Calculated properties

Compound  Space group  System  Functional  Remark  Electron work function [eV]  experiment
(10$\bar{1}$1) rhombohedral Cr$_{8}$Ru$_{5}$ surface  R$\bar{3}$m  11.8 Å thick film  HSE06 hybrid DFT  -  4.5  -
(100) tetragonal MgMo$_{2}$Si$_{2}$ surface  P4/mbm  13.2 Å thick film  TM  -  4.3  -
(11$\bar{2}$0) rhombohedral LaPdAuAg surface  R3m  9.2 Å thick film  r2SCAN meta-GGA  -  3.8  -
Rh4Pd  Immm  (001) surface, 13.5 Å film  r²SCAN+D3(BJ)  -  4.8  -
Ti2WRh  -  (110) film, about 9 Å thick, with Hf for the outermost Ti  HSE06 hybrid DFT  -  4.4  -
(110) tetragonal Y$_{2}$PtIn surface  P4/mmm  12.5 Å thick film  r²SCAN+SOC  -  3.4  -
ScPtAgZn  -  thin film exposing the (110) face, thickness ~9 Å, Cd replacing the outermost Ag atoms  r2SCAN meta-GGA  -  3.9  -
FeB$_{2}$ (iron diboride)  -  thin film exposing the (10$\bar{1}$0) face, ≈10-Å-thick layer  r²SCAN+SOC  doubtful  4.3  -
TaNbAgS$_{4}$  -  neutral Ag on the Nb site ($\mathrm{Ag_{Nb}}$) in a sheet, periodic cell with 28 atoms  r²SCAN+SOC  doubtful  5.5  -
(11$\bar{2}$0) rhombohedral PtAu$_{3}$ surface  R$\bar{3}$m  5.7 Å thick film  DFT-LDA  -  5.3  -
(10$\bar{1}$0) hexagonal TiCo$_{3}$ surface  P6$_{3}$/mmc  10.9 Å thick film  DFT (PBEsol)  -  4.8  -
(110) B2 ScZn surface  Pm$\bar{3}$m  9.3 Å thick film  r2SCAN meta-GGA  -  3.9  -
(010) orthorhombic Ba$_{5}$ZnIn$_{2}$ surface  Pbam  7.1 Å thick film  r²SCAN+SOC  -  2.1  -
tetragonal FeSi$_{2}$ (iron disilicide)  P4/mmm  (001)-oriented surface, 20.4 Å thick film  r²SCAN+rVV10  -  5.6  FeSi2 (Cmce): work function 4.7 eV (film, ultraviolet photoelectron spectroscopy)
Hf4CN3  P4/mmm  (110) surface, 4.5 Å film  r²SCAN+D3(BJ)+SOC  -  2.9  -
Sr$_{2}$CaAg$_{6}$  -  thin film exposing the (10$\bar{1}$0) face, ~7 Å thick ({11-20} of the parent hexagonal lattice)  HSEsol  doubtful: the k-mesh, or the interpolation on it, may be too coarse  3.4  -
(11$\bar{2}$0) rhombohedral Au$_{2}$In$_{2}$SnBi surface  R3m  9.3 Å thick film  vdW-DF3-opt2  -  4.4  -
YTi2Rh2  I4/mmm  (100) surface, 8.4 Å film  DFT (PBEsol)  -  3.9  -
Ni2ZrGe2  I4/mmm  (100) surface, 7.6 Å film  r2SCAN meta-GGA  -  4.6  -
rhombohedral Cr$_{2}$GaC (chromium gallium carbide)  R$\bar{3}$m  (11$\bar{2}$0)-oriented surface, 7.1 Å thick film  DFT (PBEsol)  -  4.1  -
Zr$_{2}$Ge  -  thin film exposing the (101) face, thickness ~10 Å, Si replacing the outermost Ge atoms  r2SCAN meta-GGA  -  3.3  -
(110) cubic Ti$_{2}$MoPd surface  Fm$\bar{3}$m  11.0 Å thick film  HSE12s  -  4.4  -
(010) orthorhombic Hf$_{3}$Rh$_{2}$CuGaAl$_{2}$ surface  Amm2  12.4 Å thick film  r²SCAN+SOC  -  4.1  -
(100) tetragonal BaMnRuP$_{2}$ surface  I$\bar{4}$m2  3.9 Å thick film  WC  -  3.9  -
monoclinic AlB$_{7}$N$_{4}$P$_{4}$  Cm  nanosheet, number of layers: 1  OFR2  doubtful: the k-mesh, or the interpolation on it, may be too coarse  5.0  -
monoclinic ordered AgBr$_{0.5}$Cl$_{1.5}$  Pm  nanosheet, 2 monolayers  rVV10  doubtful  7.0  -
Y5Cu4Ga  P4/mmm  (110) surface, 4.9 Å film  DFT (PBEsol)  -  3.2  -
Ti$_{6}$SnSb$_{2}$  -  thin film exposing the (10$\bar{1}$0) face, thickness ≈ 12 Å, indices referred to the ordered cell, Zr substituted for the outermost Ti  r2SCAN meta-GGA  doubtful: the cells may be in different spin or electronic states, so their differences needn't come from the stated change  3.6  -
(100) tetragonal BaAgGaGe$_{2}$ surface  I$\bar{4}$m2  6.9 Å thick film  DFT-LDA  -  3.7  -
cubic CoPSe (cobalt phosphoselenide)  P2$_{1}$3  (001)-oriented surface, 5.5 Å thick film  r2SCAN meta-GGA  -  4.9  -
(10$\bar{1}$0) hexagonal ScZrIn surface  P6$_{3}$/mmc  13.0 Å thick film  vdW-DF2  -  3.9  -
Ca3CuIn3Si2  P-62m  (10-10) surface, 18.7 Å film  HSE03  doubtful  3.1  -